How well do first-principles methods describe A15 Nb3Ir?

Band gap. Calculations give 0.00 eV with revPBE, 0.00 eV with PBE+SOC, 0.00 eV with LAK, 0.00 eV with SCAN+rVV10, 0.00 eV with DFT (LDA), 0.00 eV with TPSS, 0.00 eV with DFT (r2SCAN), 0.00 eV with revTPSS, 0.00 eV with DFT-PBE, 0.00 eV with r2SCAN+SOC, 0.00 eV with optB88-vdW, 0.00 eV with hybrid DFT (HSE06), 0.00 eV with DFT-PBEsol and 0.00 eV with r2SCAN+rVV10. Measurements give 0 eV (a metal, no gap).

Density. Calculations give 11.73 g/cm³ with DFT-PBEsol, 11.92 g/cm³ with DFT (LDA), 11.55 g/cm³ with r2SCAN+rVV10, 11.35 g/cm³ with DFT-PBE, 11.46 g/cm³ with DFT (r2SCAN) and 11.63 g/cm³ with revTPSS. Experiment gives 11.52 g/cm³.

Debye temperature. Calculations give 422 K with hybrid DFT (HSE06), 396 K with AM05, 397.1 K with DFT-PBEsol, 434 K with PBE0, 404.9 K with SOGGA, 403 K with r2SCAN+D3, 396.9 K with PET-OMat-S (machine-learned potential), 359.3 K with MACE-MPA-0 (machine-learned potential), 401.6 K with DFT (r2SCAN), 391 K with DFT (LDA), 396 K with PBE+D3, 355 K with BLYP, 384 K with DFT-PBE and 390 K with vdW-DF-cx. In the lab it is 377 K (calorimetric, specific heat) and 409 K (polycrystal, calorimetric, low-temperature specific heat).